DFT results

| crystal | symmetry | system | theory | remark | highest Γ-point phonon frequency [cm-1] | experiment |
|---|---|---|---|---|---|---|
| half-Heusler MgPtSb | F-43m, no. 216 | -0.5% equibiaxial strain in (110) | PET-OMat-S (machine-learned potential) | without LO-TO splitting | 230 | - |
| YInO2S | P4mm, no. 99 | - | GGA-PBEsol | without LO-TO splitting | 546 | - |
| AuIn5 | P4/mmm, no. 123 | - | PET-OMAD-S (machine-learned potential) | without LO-TO splitting | 109 | - |
| Hf2PSe2 | R-3m, no. 166 | - | BEEF-vdW | without LO-TO splitting | 365 | - |
| Cs2NaRhF6 | Fm-3m, no. 225 | +1.5% equibiaxial strain in (001) | GGA-PBEsol | without LO-TO splitting | 507 | - |
| cubic BaMoO3 | - | +3.6% equibiaxial strain in (001) | PET-MAD-S 1.6 (machine-learned potential) | without LO-TO splitting | 556 | - |
| KNaYScTe4 | P2/m, no. 10 | - | r2SCAN meta-GGA | without LO-TO splitting | 217 | - |
| CoNiFe | Imm2, no. 44 | - | MACE-MPA-0 (machine-learned potential) | without LO-TO splitting | 222 | - |
| Ca3SiO5 | P-43m, no. 215 | - | MACE-MPA-0+D3(BJ) (machine-learned potential) | without LO-TO splitting | 910 | - |
| VZrTaO6 | P42nm, no. 102 | - | PET-OMat-S (machine-learned potential) | without LO-TO splitting | 794 | - |
| BS | P-3m1, no. 164 | - | HSE06+D3 | without LO-TO splitting | 1062 | BS (rhombohedral layered r-BS, R-3m): highest zone-centre phonon = 1041 cm⁻¹ (powder, Raman scattering) |
| Mo4InB2P | P-6m2, no. 187 | - | MACE-MPA-0 (machine-learned potential) | without LO-TO splitting | 440 | - |
| Sr2NaLaIr | P4/mmm, no. 123 | - | HISS | without LO-TO splitting | 139 | - |
| Sr2PdPtCd6 | Amm2, no. 38 | - | GGA-PBEsol | without LO-TO splitting | 174 | - |
| PtNiGe2Si2 | R-3m, no. 166 | +2.4% strain along the [0001] axis, no transverse cell relaxation | GGA-PBEsol | without LO-TO splitting | 280 | - |
| LiPbP | P4/nmm | - | PET-OMAD-S+D3(BJ) (machine-learned potential) | without LO-TO splitting | 362 | - |
| ZrW2B2 | I4/mmm, no. 139 | - | SevenNet-0 (machine-learned potential) | without LO-TO splitting | 521 | - |
| HgCd3S3Te | R3m | - | SevenNet-l3i5 (machine-learned potential) | without LO-TO splitting | 265 | - |
| La2PtAuZn4 | Amm2, no. 38 | - | SevenNet-l3i5 (machine-learned potential) | without LO-TO splitting | 175 | - |
| CaMg2Pt2 | I4/mmm, no. 139 | - | HSE06 hybrid DFT | without LO-TO splitting | 320 | - |
| ZnLa3O | Pm-3m, no. 221 | in the MgLa3O lattice | r2SCAN meta-GGA | without LO-TO splitting | 319 | - |
| NbVW | P-3m1 | +5.4% shear strain between [0001] and [1-100] | r2SCAN meta-GGA | without LO-TO splitting | 276 | - |
| BiSb3S4Te2 | Cm, no. 8 | uniaxial strain ∥ [010]: -2% | rVV10 | without LO-TO splitting | 240 | - |
| ZrTiV4Mo6 | C2/m | - | PET-OMat-S (machine-learned potential) | without LO-TO splitting | 274 | - |